First-principles data

crystal & symmetry & system & functional & remark & result & expt. \\
\hline
LaNiAl & P-62m & - & DFT-PBE & - & mass per unit volume 6.127 g/cc; average nearest-neighbor distance 2.787 Å; unit cell dimension a 7.136 Å; cell parameter along the c axis 4.141 Å; mean Al-site bond distance (CN = 12) 3.027 Å & - \\
GeWO5 & Amm2 & - & DFT-PBE & - & mass per unit volume 6.221 g/cc; average nearest-neighbor distance 1.877 Å; unit cell dimension a 3.727 Å; lattice parameter b 3.769 Å; cell parameter along the c axis 12.79 Å; mean Ge-site bond distance (CN = 5) 1.913 Å & - \\
MnNiSi & Pnma & - & DFT-PBEsol & - & mass per unit volume 6.827 g/cc; average nearest-neighbor distance 2.297 Å; unit cell dimension a 5.736 Å; lattice parameter b 3.525 Å; cell parameter along the c axis 6.818 Å; mean Ni-site bond distance (CN = 4) 2.251 Å & a = 5.901, b = 3.606, c = 6.902 Å (on the paper's own axes) \\
Ti2CTe2 & I4/mmm & - & r2SCAN+rVV10 & - & mass per unit volume 5.336 g/cc; average nearest-neighbor distance 2.377 Å; unit cell dimension a 4.137 Å; cell parameter along the c axis 13.20 Å; mean Te-site bond distance (CN = 4) 2.840 Å & - \\
TaPtS4 & P2/m & - & PBE+D3(BJ) & - & mass per unit volume 7.316 g/cc; average nearest-neighbor distance 2.425 Å; unit cell dimension a 5.487 Å; lattice parameter b 3.495 Å; cell parameter along the c axis 5.970 Å; β (conventional cell) 90.47 degrees & - \\
Cu2MgMn3O8 & R-3m & - & DFT-PBE & - & mass per unit volume 5.101 g/cc; average nearest-neighbor distance 1.956 Å; unit cell dimension a 5.842 Å; cell parameter along the c axis 14.68 Å; mean Cu-site bond distance (CN = 3) 1.996 Å & - \\
Ir4GeSi3 & Pm & - & DFT-PBE & - & mass per unit volume 12.95 g/cc; average nearest-neighbor distance 2.435 Å; unit cell dimension a 5.574 Å; lattice parameter b 3.388 Å; cell parameter along the c axis 6.284 Å; β (conventional cell) 90.04 degrees & - \\
Ba2SnTiO6 & Fm-3m & - & DFT-PBE & - & mass per unit volume 6.477 g/cc; average nearest-neighbor distance 2.187 Å; unit cell dimension a 8.198 Å; mean Ba-site bond distance (CN = 3) 2.899 Å & - \\
WGe2 (tungsten digermanide) & P6222 & - & DFT (r2SCAN) & - & mass per unit volume 12.09 g/cc; average nearest-neighbor distance 2.649 Å; unit cell dimension a 4.809 Å; cell parameter along the c axis 6.772 Å; mean Ge-site bond distance (CN = 10) 2.725 Å & WGe2 (MoSi2 type, I4/mmm): density 12.1 g/cm³ (X-ray density, Ge-rich limit of homogeneity range, X-ray powder diffraction) \\
In4AsSb3 & P-4m2 & - & DFT-PBE & - & mass per unit volume 5.376 g/cc; average nearest-neighbor distance 2.811 Å; unit cell dimension a 4.620 Å; cell parameter along the c axis 13.02 Å; mean In-site bond distance (CN = 4) 2.827 Å & - \\
PbHg2ZnTe4 & P1 & - & DFT-PBEsol & - & mass per unit volume 7.647 g/cc; average nearest-neighbor distance 2.747 Å; unit cell dimension a 7.815 Å; lattice parameter b 8.393 Å; cell parameter along the c axis 8.842 Å & - \\
BiAlO3 & P4mm & - & DFT-PBEsol & - & mass per unit volume 8.077 g/cc; average nearest-neighbor distance 1.933 Å; unit cell dimension a 3.631 Å; cell parameter along the c axis 4.429 Å; minimum nearest-neighbour distance for Bi 2.333 Å & BiAlO3 (perovskite, R3c): density 8.201 g/cm³ (from unit-cell volume) \\
K2Se3 & Pnma & - & DFT-PBEsol & - & mass per unit volume 3.566 g/cc; average nearest-neighbor distance 2.758 Å; unit cell dimension a 14.46 Å; lattice parameter b 9.548 Å; cell parameter along the c axis 4.253 Å; d_avg (Se site to first-shell neighbours) 2.432 Å & K2Se3 (Cmc21): density 3.31 g/cm³ (directly measured, not X-ray density) \\
Sr2ZrTiO6 & Fm-3m & - & DFT-PBEsol & - & mass per unit volume 5.275 g/cc; average nearest-neighbor distance 2.137 Å; unit cell dimension a 8.024 Å; mean Sr-site bond distance (CN = 8) 2.837 Å & - \\
Na2CoSiO4 (sodium cobalt silicate) & C2/m & - & DFT-PBE & - & mass per unit volume 4.124 g/cc; average nearest-neighbor distance 1.985 Å; unit cell dimension a 10.71 Å; lattice parameter b 2.850 Å; cell parameter along the c axis 5.296 Å; β (conventional cell) 101.0 degrees & - \\
Al3Fe & Pm-3m & -1.2% biaxial strain in the (110) plane & DFT-PBE & doubtful & mass per unit volume 4.219 g/cc; average nearest-neighbor distance 2.652 Å; smallest first-neighbour distance of iron 2.652 Å; distance from Fe to its farthest first-shell neighbor 2.708 Å; strain component in the direction normal to (110) 0.886 % & unstrained Al3Fe (C2/m): density 3.896 g/cm³ \\
VTiSi & F-43m & - & DFT-PBEsol & - & mass per unit volume 4.043 g/cc; average nearest-neighbor distance 2.567 Å; unit cell dimension a 5.929 Å; mean Ti-site bond distance (CN = 8) 2.567 Å & - \\
TaN (tantalum nitride) & P63/mmc & - & DFT-PBEsol & - & mass per unit volume 15.47 g/cc; average nearest-neighbor distance 2.198 Å; unit cell dimension a 2.945 Å; cell parameter along the c axis 5.573 Å; mean Ta-site bond distance (CN = 6) 2.198 Å & a = 3.048, c = 4.918 Å (diffraction); TaN (phase not stated): density 14.4 g/cm³ \\
TiMoCN & R3m & - & DFT (r2SCAN) & - & mass per unit volume 7.024 g/cc; average nearest-neighbor distance 2.124 Å; unit cell dimension a 3.035 Å; cell parameter along the c axis 15.10 Å; mean Mo-site bond distance (CN = 6) 2.187 Å & - \\
SrO (strontium oxide) & P4/nmm & - & r2SCAN+D3(BJ) & - & mass per unit volume 5.289 g/cc; average nearest-neighbor distance 2.449 Å; unit cell dimension a 4.407 Å; cell parameter along the c axis 3.350 Å; mean Sr-site bond distance (CN = 4) 2.449 Å & SrO (cubic, Fm-3m): density 5.1 g/cm³ (298 K) \\
LaCo2As2 & I4/mmm & - & DFT-PBEsol & - & mass per unit volume 8.091 g/cc; average nearest-neighbor distance 2.495 Å; unit cell dimension a 4.028 Å; cell parameter along the c axis 10.29 Å; mean La-site bond distance (CN = 22) 3.416 Å & a = 4.044, c = 10.52 Å (298 K, diffraction) \\
VNi3Si8 & Cmmm & - & DFT-PBEsol & - & mass per unit volume 4.636 g/cc; average nearest-neighbor distance 2.337 Å; unit cell dimension a 7.758 Å; lattice parameter b 11.29 Å; cell parameter along the c axis 3.694 Å; mean V-site bond distance (CN = 8) 2.411 Å & - \\
Ag2TaNbO6 & R3 & - & DFT-PBE & - & mass per unit volume 7.767 g/cc; average nearest-neighbor distance 2.032 Å; unit cell dimension a 5.569 Å; cell parameter along the c axis 13.98 Å; mean Ag-site bond distance (CN = 6) 2.609 Å & - \\
FeMn & Pm-3m & - & DFT (r2SCAN) & - & mass per unit volume 7.803 g/cc; average nearest-neighbor distance 2.483 Å; unit cell dimension a 2.867 Å; mean Mn-site bond distance (CN = 8) 2.483 Å & - \\